r2SCAN+rVV10 run on Cs₂LiBiBr₆ (space group Fm-3m, #225) finished: volume per atom = 34 Å3/atom
anisotropic Eliashberg theory in PBEsol run on La3Ge (space group Pm-3m) finished: critical temperature within the anisotropic Migdal–Eliashberg formalism = 10.3 K
r2SCAN run on MgZnSbN₃ (space group Cm, #8) finished: net spin moment = 0.0 Bohr magnetons per atom
isotropic Eliashberg theory in PBEsol run on HfTiMo (space group P3m1, #156) finished: T_c (isotropic Migdal–Eliashberg) = 4.8 K
r2SCAN+rVV10 run on AlSBr (space group Pnma, #62) finished: calculated density = 3.03 g/cc, ΔE vs. competing phases = -8 meV/atom, E_coh per atom = 4.03 eV/atom
r2SCAN run on La₄Sb₃ (space group I-43d, #220) finished: ΔE_f = -1.3 eV/atom; vs measured: formation enthalpy = -832.1 kJ/mol (300 K, direct-reaction isoperibol calorimetry)
r2SCAN+rVV10 run on RbGeIBr₂ (space group Amm2, #38) finished: calculated density = 4.08 g/cc, E_coh per atom = 2.92 eV/atom
r2SCAN run on Li3SbS4 (space group Pmn21) finished: ΔE_f = -1.0 eV/atom